Computed values

Task: estimate the r²SCAN result for Be2BPN4 (Pc, #7).
Answer: calculated E_g 5.81 eV

Q: What does r²SCAN give for Ta2Nb4OsAu2 (I4/mmm, #139)?
A: The density is 13.89 g/cm^3, the energy above the convex hull of competing phases is 229 meV per atom, the cohesive energy is 6.33 eV atom⁻¹ and the D(E_F) is 1.09 per eV per atom.

Task: estimate the r²SCAN result for La2Y4O9 (C2/m, #12).
Answer: calculated E_g 4.26 eV

Task: estimate the r²SCAN+rVV10 result for CuZrNb2Se6 (P63/mcm, #193) (remark: the magnetic order is undecided).
Answer: net spin moment 0.24 μB per atom

Task: estimate the r²SCAN+U+rVV10 result for V2F5 (C2/c, #15).
Answer: E_form -3.08 eV atom⁻¹

Task: estimate the r²SCAN result for Li3ScCuGa3 (R3m, #160).
Answer: net spin moment 0.00 μB per atom

Q: What does r²SCAN give for ThCoIrSi2 (P4/nmm, #129) (no spin)?
A: The modulus of rigidity (G) is 69 GPa and the modulus of elasticity is 182 GPa.

Q: What does r²SCAN give for vacancy-ordered double perovskite Rb2PtI6?
A: The atomic volume is 40.9 Å³/atom.
Experimentally, Rb2PtI6 (Fm-3m) has a volume of 39.20 Å³/atom (diffraction).

Q: What does r²SCAN give for ordered ScAs0.25P0.75 (R-3m, #166)?
A: The net spin moment is 0.00 μB per atom.

Task: estimate the r²SCAN+D4 result for TiNb2Br7 (I4/mmm, #139).
Answer: density 4.65 g/cm^3 and energy above the convex hull of competing phases 55 meV per atom

Q: What does r²SCAN0 give for LiPO3 (C2221, #20)?
A: The E_form is -2.48 eV atom⁻¹.
Measurements on LiPO3 (monoclinic, P2/c) find a formation enthalpy of -1254.8 kJ/mol (298 K).

Q: What does HSEsol give for KAlS2 (Cmc21, #36)?
A: The atomic volume is 24.6 Å³/atom.